Computed values

| Compound | Space group | System | measured | Theory | Remark | Result |
|---|---|---|---|---|---|---|
| KLaNbRuO6 | F-43m | +3% strain along [111], no Poisson relaxation | - | DFT-PBEsol | doubtful | magnetic moment 0.10 μ_B/atom |
| WNb3Mo2C3 | P3m1 | - | - | DFT-PBEsol | - | theoretical bandgap 0.00 eV |
| Ge2InTaO6 | P4/mmm | - | - | r²SCAN+rVV10 | - | ΔHf -1.58 eV per atom |
| fluorite-type SiO2 | - | - | - | DFT-PBE | - | ΔE relative to Cc 1270 meV atom⁻¹ |
| ordered Cd0.5Zn0.5S0.5Se0.5 | P3m1 | - | - | PW91 | without LO-TO splitting | top zone-centre optical mode 287 cm⁻¹ |
| Ag6ZnSi | Pmm2 | +0.75% biaxial strain in the (001) plane | - | DFT-r2SCAN | - | N(E) within ~0.2 eV of EF 0.232 states/eV per atom; elastic strain energy 0.828 meV atom⁻¹; mean in-plane stress (negative in compression) 1.108 GPa |
| Ga2AlSb3 | Imm2 | - | - | DFT-PBE | - | G_Hill 29.06 GPa; Hill-averaged Young's modulus 72.09 GPa |
| AlNbAs2Cl2 | P2/m | under an applied pressure of 4 GPa | - | DFT (LDA) | doubtful | N(E) within ~0.2 eV of EF 0.471 states/eV per atom |
| C5Si7 | P3m1 | - | - | DFT-PBEsol | - | mean atomic volume 11.7 A^3/atom |
| Ti2CrCN2 | P-3m1 | - | - | DFT-PBE | - | N(E) within ~0.2 eV of EF 0.300 states/eV per atom; DOS spin polarization near EF -13.11 %; highest spin magnetic moment among all atomic sites 2.408 μB; ħω_p (directional average) 4.491 eV; in-plane Drude plasma frequency 4.698 eV; free-carrier plasma energy in the c direction 4.046 eV |
| ZB GaAs | - | +3% equibiaxial strain in (001) | unstrained GaAs (F-43m): highest zone-centre phonon 269 cm⁻¹ (far-infrared ellipsometry) | SevenNet-0 (machine-learned potential) | without LO-TO splitting | top zone-centre optical mode 213 cm⁻¹ |
| InAlO3 | R-3c | - | - | DFT-PBEsol | - | mean atomic volume 10.0 A^3/atom |
| MoC | P63/mmc | under an applied pressure of 10 GPa | MoC (hexagonal) at ambient pressure: density 9150 kg/m³ | DFT-PBE | - | lattice parameter along the a axis 2.883 Å; unit-cell edge length c 5.676 Å; mass density 8.775 g cm⁻³; average nearest-neighbor distance ⟨dNN⟩ 2.187 Å |
| Ta2TiCo9 | P-3m1 | - | - | EAM (force field) | - | mean atomic volume 12.5 A^3/atom |
| LaFe4P12 | Im-3 | +1% equibiaxial strain in (001) | unstrained LaFe4P12 (Im-3): volume 14.13 Å³/atom (diffraction) | DFT-PBEsol | - | mean atomic volume 13.9 A^3/atom |
| Hf2SnPtS8 | P2/m | -0.8% strain applied along the [100] axis | - | PET-OMAD-S+D3(BJ) (machine-learned potential) | - | elastic strain energy 0.530 meV atom⁻¹; tension-positive uniaxial stress -1.061 GPa |
| PbZnS2 | R-3m | - | - | r²SCAN+rVV10 | doubtful: it includes the strain energy of another functional's geometry | ΔHf -0.68 eV per atom |
| Ge2SnTiO6 | P4/mmm | - | - | DFT-PBE | - | ΔHf -1.47 eV per atom |
| AgAlTe2O8 | P2/c | using the AgAlW2O8 cell parameters | - | DFT-r2SCAN | - | N(E) within ~0.4 eV of EF 0.232 states/eV per atom |
| ordered Sc0.8In0.2N | C2/m | - | - | DFT-PBEsol | - | min. Sc–1NN distance 2.186 Å; distance from Sc to its farthest first-shell neighbor 2.269 Å |
| Ta2NbSi6 | C222 | - | - | DFT-PBE | - | mean atomic volume 14.6 A^3/atom |
| ordered W0.75Mo0.25O3 | I4mm | +1.6% strain along [001], no Poisson relaxation | - | DFT-PBEsol | doubtful | hole eff. mass (directional harmonic avg.) 1.639 m_0 |
| 2H-SiC | P63mc | - | band gap 3.3 eV (2H, indirect) | DFT-r2SCAN | - | theoretical bandgap 2.71 eV |
| B20 CoGe | P213 | under an applied pressure of 4 GPa | - | PET-MAD-S 1.6 (machine-learned potential) | - | lowest q = 0 optical phonon frequency ν_opt (minus sign if imaginary) 145.3 cm⁻¹ |
| MnFe2 | Cmme | - | - | DFT-PBEsol | - | distance from Fe to its farthest first-shell neighbor 2.427 Å |
| ordered Mg0.25Cd0.25Zn0.5O | Pm | - | - | SevenNet-l3i5 (machine-learned potential) | - | G_Hill 33.93 GPa; Hill-averaged Young's modulus 92.60 GPa |
| InNaO | P4/mmm | - | - | rVV10 | - | mean atomic volume 17.4 A^3/atom |
| Ru3Co2Ga5 | R-3m | +1.5% equibiaxial strain in (0001) | - | SevenNet-0 (machine-learned potential) | - | elastic strain energy 4.919 meV atom⁻¹; mean in-plane stress (negative in compression) 3.826 GPa |
| ordered BeIr2Ga0.5Al0.5 | R-3m | -0.8% equibiaxial strain in (0001) | - | DFT (LDA) | - | N(E) within ~0.2 eV of EF 0.275 states/eV per atom |
| alumotantite (AlTaO4) | - | +2% strain along [010], no Poisson relaxation | - | DFT-PBE | - | conduction-band effective mass 0.89 m_0 |
| Pd3NiGe2Si2 | Pm | +0.75% strain applied along the [100] axis | - | DFT-PBE | - | mean atomic volume 15.2 A^3/atom |
| ordered Ta0.5Nb0.5VO5 | P4 | +2.4% strain applied along the [001] axis | - | SevenNet-0 (machine-learned potential) | - | elastic strain energy 1.908 meV atom⁻¹; tension-positive uniaxial stress 1.710 GPa |